First-principles data

Within HISS, CaPd4P2 in P42/mnm is found to have a calculated band gap of 0.00 eV.
monoclinic ordered Al1.5Ga0.5S3 in Cm was studied in r2SCAN, where its formation enthalpy equals -1.13 eV per atom.
Within MACE-MPA-0 (machine-learned potential), monoclinic SnNi6Sc4Ge3 in Pm is found to have a transverse sound velocity vt of the polycrystalline aggregate of 2.681 km s⁻¹ and a Debye temperature from elastic constants of 358.5 K.
The (110) facet of monoclinic Cr5W in C2/m (11.0-Å-thick slab) was studied in AM05 (remark: doubtful: it includes the strain energy of another functional's geometry), where its E_surf equals 3.89 J m⁻².
A neutral Sn-on-Hf antisite defect (site 1 of 2) in trigonal SnTaHf2S8 in P3m1 (48 atoms per supercell, pure elements as reference) was studied in rVV10, where its defect formation enthalpy ΔHf equals 4.11 eV.
The (101) surface of HfVAu4 in P4/mmm (9.6 Å film) was studied in HSE06, where its density of states within about 0.2 eV of the Fermi energy equals 0.346 states/eV per atom, its electron spin polarization in an energy window around EF equals 0.35 % and its max. atomic spin moment ms equals 2.607 μ_B.
Cd on the Fe site in cubic Ir3Fe in Pm-3m (1-in-8 replacement) was studied in PBEsol (remark: doubtful), where its density of states within about 0.4 eV of the Fermi energy equals 1.126 states/eV per atom, its electron spin polarization in an energy window around EF equals 10.91 %, its total spin moment ms of the cell equals 7.552 μ_B and its max. atomic spin moment ms equals 2.472 μ_B.
Within PBEsol, the (100) facet of tetragonal CuPt2Ti in I4/mmm (3.9-Å-thick slab) is found to have an E_surf of 2.46 J m⁻².
Within HSE06, P on the C site (site 2 of 3) in rhombohedral W4Ti4C5 in R3m (1-in-10 replacement) is found to have a ΔE_sub of 1.98 eV.
Within WC, the (11-20) surface of SrPdF6 in R-3m (14.5 Å film) is found to have a VBM depth below vacuum of 8.33 eV.
Within r2SCAN, As on the Sb site (next to 3 Ga and 1 In) in orthorhombic Ga3InPSb3 in Amm2 (1-in-12 replacement) is found to have a calculated widest band gap in the vicinity of the Fermi level of 0.293 eV and a calculated E_LUMO − E_HOMO of 0.293 eV.
Within HSE06, a neutral Bi vacancy (6-fold site) in Au2Bi3 in P63/mmc (30-atom cell) is found to have a density of states within about 0.4 eV of the Fermi energy of 0.379 states/eV per atom.
The (010) facet of monoclinic Ga2Ni4Y2Sr in C2/m (8.1-Å-thick slab) was studied in vdW-DF2 (remark: doubtful: it includes the strain energy of another functional's geometry), where its E_surf equals 0.97 J m⁻².
Within r2SCAN, YVN2 in P63/mmc is found to have an a-axis lattice constant of 3.098 angstrom and a lattice parameter c of 10.71 angstrom.
orthorhombic CoPSe in Pca21 was studied in HSE06, where its calculated widest band gap in the vicinity of the Fermi level equals 1.694 eV and its calculated E_LUMO − E_HOMO equals 1.694 eV.
Within PBEsol+SOC, the (001) facet of tetragonal NbCeO4 (5.6-Å-thick slab) is found to have a total magnetic moment per atom of 0.16 μB/atom.
Within r²SCAN+SOC, the (010) facet of monoclinic Al3CuY2 in Cm (4.4-Å-thick slab) is found to have a work function φ of 4.00 eV.
The (100) facet of orthorhombic Cd4BeTe5 in Imm2 (8.9-Å-thick slab) was studied in HSE06, where its VBM depth below vacuum equals 5.81 eV.
The (11-20) surface of CoPdNi2 in P3m1 (5.1 Å film) was studied in HSE06 (remark: doubtful: it includes the strain energy of another functional's geometry), where its E_surf equals 1.52 J m⁻².
Within r2SCAN, a neutral Ni-on-Ir antisite in YScIrNi in F-43m (32-atom cell, from the pure elements) is found to have a defect formation enthalpy ΔHf of 1.36 eV.
Experiment gives undoped CuSiO3 (dehydrated dioptase, R-3) a band gap of 3.52 eV (powder, 300 K, UV-VIS reflectance). Bi on the Si site in orthorhombic CuSiO3 in Pmma (1-in-6 replacement) was studied in rVV10 (remark: not the ground state; doubtful: two programs disagree under rVV10), where its calculated widest band gap in the vicinity of the Fermi level equals 1.516 eV.
In the lab, undoped MgSiO3 (enstatite, Pbca) shows a band gap of 8.8 eV (300 K, normal-incidence specular reflectance). Within r2SCAN, Ir on the Mg site in ilmenite-type MgSiO3 (1-in-14 replacement) is found to have a calculated widest band gap in the vicinity of the Fermi level of 2.078 eV and a calculated E_LUMO − E_HOMO of 0.000 eV.
hexagonal Ni3Pt2Y in P6/mmm was studied in PBEsol, where its a-axis lattice constant equals 5.015 angstrom and its lattice parameter c equals 4.133 angstrom.
Within HSE06, the (100) facet of tetragonal NiIrCaP2 in I-4m2 (3.9-Å-thick slab) (remark: doubtful: it includes the strain energy of another functional's geometry) is found to have an E_surf of 0.96 J m⁻².